First-principles data

## orthorhombic Ta2O5 (110) surface (space group Cmmm), 11.1 Å thick film
optB88-vdW results
EA: 4.21 eV
measured: Ta2O5 (phase not stated): electron affinity 3.3 eV

## tetragonal SiHfO4 (100) surface (space group P4/nbm), 7.5 Å thick film
r2SCAN results
EA: 3.33 eV

## 1T-HfS2 (space group P-3m1), ultrathin sheet, 1L
PBE+rVV10L results
EA: 5.09 eV

## Sc4SeS5, neutral V_{S} (site 1 of 5) in a sheet, 30 atoms/cell
r²SCAN+D3(BJ)-ATM results
remark: doubtful
EA: 5.10 eV

## SnMgO3, slab cut parallel to the (0001) plane, t ≈ 10 Å, outermost Mg atoms replaced with Ca
PBE results
EA: 1.07 eV

## wurtzite ZnSe (space group P63mc), (11-20) surface, 7.9 Å film
PBE results
EA: 3.62 eV
measured: ZnSe (F-43m): electron affinity 4.09 eV (approximate value)

## monoclinic CdMg3O4 (010) surface (space group C2/m), 7.7 Å thick film
PBEsol results
EA: 3.58 eV

## trigonal Bi2Mg2Ca (0001) surface (space group P-3m1), 7.6 Å thick film
PBEsol results
EA: 3.19 eV

## orthorhombic KRbS3 (100) surface (space group Cmc21), 7.4 Å thick film
HSE06@PBE results
EA: 2.51 eV

## KCrS2 (space group R-3m), (11-20) surface, 7.2 Å film
LDA results
EA: 3.31 eV

## rhombohedral AlGaPSb (11-20) surface (space group R3m), 8.3 Å thick film
r2SCAN results
EA: 4.05 eV

## trigonal Zn2CdO3 (11-20) surface (space group P3m1), 8.4 Å thick film
PBEsol+D3 results
EA: 4.75 eV

## rhombohedral InSe (space group R3m), ultrathin sheet, 1L
LDA results
EA: 4.72 eV
measured: InSe (layered, R3m): electron affinity 4.45 eV (few layers)

## rock-salt PbSe (space group Fm-3m), (001) surface, 9.2 Å film
PW91 results
EA: 3.72 eV
measured: PbSe (Fm-3m): electron affinity 4.2 eV

## rhombohedral InScN2 (11-20) surface (space group R-3m), 9.9 Å thick film
PBEsol results
EA: 3.94 eV

## layered hexagonal AlN (space group P63/mmc), (10-10) surface, 17.2 Å film
PBEsol results
EA: 2.76 eV
measured: AlN (P63mc): electron affinity 1.9 eV